DFT results

K2TeOF4 (Cmcm), at 3 GPa; PET-OMat-S (machine-learned potential); volume: 17 Å³/atom [measured: K2TeOF4 (Cmcm) at ambient pressure: volume = 17.95 Å³/atom (diffraction)]
beta-quartz silica, -0.8% (10-10) biaxial strain; DFT-PBE; calculated smallest direct gap: 5.783 eV [measured: unstrained SiO2 (P42/mnm): optical gap = 8.75 eV (single crystal, 290 K, optical absorption threshold)]
KSrZrNbO6 (P4/nmm), +2.25% (001) biaxial strain; DFT-PBEsol; volume: 14 Å³/atom
Li4BiH4 (I4/m); DFT-PBEsol; volume: 11 Å³/atom
In2AlN3 (Cmc21), +2% (001) biaxial strain; SevenNet-0 (machine-learned potential); volume: 14 Å³/atom
Sr2ZnTeO6 (C2/m), -0.75% (001) biaxial strain; DFT-PBEsol; volume: 12 Å³/atom
GeSi2N4 (Pm), uniaxially strained by -1% along [001]; DFT-PBE; volume: 11 Å³/atom
HAuO2 (Pnnm), at 10 GPa; revPBE+D3(BJ); calculated band gap: 0.0 eV